DFT results

When magnesium zinc oxide (Mg2Zn3O5) (Cm) is calculated with MACE-MPA-0 (machine-learned potential), the formation energy from the elements is -2.04 eV atom⁻¹.
We ran GGA-PBE on a 2D form of Bi2Sc2Se3TeS2 (remark: doubtful) and found that its ionization potential is 5.86 eV.
When In3P2Sb (I-4m2) is calculated with LDA (remark: without LO-TO splitting), the top zone-centre optical mode is 308 cm-1. In the lab, In3P2Sb (alloy, F-43m) shows a highest zone-centre phonon of 295 cm⁻¹ (film, room-temperature Raman scattering).
When monoclinic NaOH (P2_1/m) is calculated with AM05, the calculated bandgap is 3.00 eV.
We ran LDA on tantalum molybdenum selenide (TaMoSe4) (P-6m2) (remark: doubtful: it includes the strain energy of another functional's geometry) and found that its formation energy from the elements is -0.77 eV atom⁻¹.
When Mo2SSeTe2 (P-6m2) (0% unlike-species pairs, P-6m2 ordering) is calculated with PET-OMat-S (machine-learned potential) (remark: doubtful: it includes the strain energy of another functional's geometry), the energy relative to the P3m1 ordering is 2.238 meV/atom.
When L12 Fe3Ga (+3% [001] uniaxial strain) is calculated with GGA-PBEsol, the ρ is 8.378 g/cm³, the mean nearest-neighbour distance is 2.517 Å, the minimum distance from Ga to its nearest neighbors is 2.517 Å, the maximum first-shell bond length around gallium is 2.571 Å and the mean transverse normal strain is -1.206 %.
We ran GGA-PBEsol on a 2D form of GeSe (+1.5% in-plane biaxial strain) and found that its electron effective mass is 0.22 m_0.
When NbMnSi (P-62m) (-1.5% biaxial strain in the (0001) plane) is calculated with PET-OMat-S (machine-learned potential), the average volume per atom is 13.9 A^3/atom. As measured, unstrained NbMnSi (P-62m) has a volume of 14.07 Å³/atom (diffraction).
We ran GGA-PBEsol on manganese zirconium oxide (MnZrO3) (R3c) (remark: not the ground state) and found that its ρ is 5.384 g/cm³, its mean nearest-neighbour distance is 2.055 Å, its cell length a is 5.373 Å, its c is 14.37 Å and its Zr-site bond length averaged over the 6 nearest neighbours is 2.107 Å.
When nickel germanide (Ni5Ge3) (C2/c) (-1% [001] uniaxial strain) is calculated with GGA-PBEsol, the average volume per atom is 12.0 A^3/atom.
We ran GGA-PBE on PbSbAsO6 (P312) ((0001) biaxial strain, ε = -1%) and found that its cell length a is 5.135 Å, its c is 5.558 Å, its ρ is 6.541 g/cm³, its mean nearest-neighbour distance is 1.969 Å, its minimum distance from Pb to its nearest neighbors is 2.580 Å and its maximum first-shell bond length around lead is 2.580 Å.
When fcc Rh is calculated with GFN1-xTB (tight binding), the bulk modulus B is 192 GPa. As measured, it has a bulk modulus of 270.4 GPa (300 K).
When hafnium ruthenium iridium oxide (HfRu2IrO8) (C2/m) (+1.2% [100] uniaxial strain) is calculated with GGA-PBE, the DOS within ~0.4 eV of EF is 0.652 states/eV per atom, the strain energy per atom is 0.535 meV/atom and the uniaxial stress (+ tensile, − compressive) is 1.351 GPa.
We ran GGA-PBEsol on Cs2HgGeBr6 (P4/mmm) and found that its cell length a is 5.485 Å, its c is 22.19 Å, its ρ is 5.066 g/cm³, its mean nearest-neighbour distance is 2.947 Å, its minimum distance from Hg to its nearest neighbors is 2.744 Å and its maximum first-shell bond length around mercury is 2.922 Å.
We ran GGA-PBE on Fe4Co3Ni intermetallic (Pmm2) ((010) biaxial strain, ε = +1%) and found that its net spin moment is 1.95 μB/atom.
We ran GFN1-xTB (tight binding) on indium scandium nitride (In5ScN6) (Cm) and found that its bulk modulus B is 75 GPa.
We ran rSCAN on HfV4S5Se5 (P3m1) (under an applied pressure of 2 GPa) and found that its DOS within ~0.4 eV of EF is 0.472 states/eV per atom, its near-EF spin polarization is 64.74 % and its largest single-site spin moment (m_max) is 1.249 Bohr magnetons.
When ZrTaWSi6 (P2) (+0.75% uniaxial strain along [010]) is calculated with GGA-PBEsol, the calculated bandgap is 0.00 eV.
We ran HSE06@PBE on LuNbP2I2 (Pm) ((100) biaxial strain, ε = +4.5%) and found that its calculated bandgap is 1.74 eV.
When scandium tantalum oxide (ScTaO4) (I-4m2) is calculated with MACE-MPA-0 (machine-learned potential), the lowest ω_opt(Γ) (< 0 if imaginary) is 93.33 cm-1.
We ran GGA-PBEsol on Ca3NAs (Pnma) (+1.5% (010) biaxial strain, out-of-plane dimension fixed) and found that its strain energy per atom is 4.360 meV/atom and its average in-plane stress (tensile positive) is 2.203 GPa.
When zirconium molybdenum nitride (ZrMoN2) (C2/m) is calculated with GGA-PBEsol, the cell length a is 15.23 Å, the length of lattice vector b is 3.022 Å, the c is 5.735 Å, the ρ is 8.120 g/cm³, the mean nearest-neighbour distance is 2.174 Å and the interaxial angle β in the conventional cell is 90.28 degrees.
We ran rSCAN on Sb2Ga2P3Cl3 (Pmm2) and found that its calculated bandgap is 0.00 eV.
We ran TPSS on bismuth aluminum oxide (Bi2Al4O9) (Pbam) and found that its calculated bandgap is 2.81 eV.
When TiNi intermetallic (P4/nmm) (under an applied pressure of 7.5 GPa) is calculated with GGA-PBEsol, the cell length a is 3.009 Å, the c is 5.542 Å, the ρ is 7.051 g/cm³ and the mean nearest-neighbour distance is 2.445 Å. Measurements on TiNi (austenite, Pm-3m) at ambient pressure find a density of 6.45 g/cm³.
We ran PET-OMAD-S (machine-learned potential) on Tc2Al intermetallic (I4/mmm) (-0.75% [001] uniaxial strain) and found that its average volume per atom is 13.7 A^3/atom.
We ran PBE+rVV10L on TiSTe (P3m1) and found that its mean Fermi speed is 2.968 10⁵ m/s.
We ran GGA-PBE on Ba2ZrNbO6 (Fm-3m) and found that its Hill-averaged Poisson ratio is 0.270, its longitudinal sound speed in the polycrystalline material is 6.582 km/s, its vt (polycrystal) is 3.696 km/s and its ΘD (elastic) is 501.9 K.
When Ge2Si5C (Pmm2) (+5.4% [010]/[001] shear strain) is calculated with rev-vdW-DF2, the calculated bandgap is 0.00 eV.
When Hg3S2Se (P3m1) (under an applied pressure of 3 GPa) is calculated with GGA-PBEsol, the Voigt–Reuss–Hill shear modulus is 12.10 GPa, the Hill Young's modulus EH is 34.34 GPa, the C11 is 92.77 GPa, the C12 is 62.64 GPa, the C13 is 57.70 GPa and the C33 is 99.09 GPa.
We ran LDA on Zr3Te2S (R32) and found that its lowest ω_opt(Γ) (< 0 if imaginary) is 118.5 cm-1.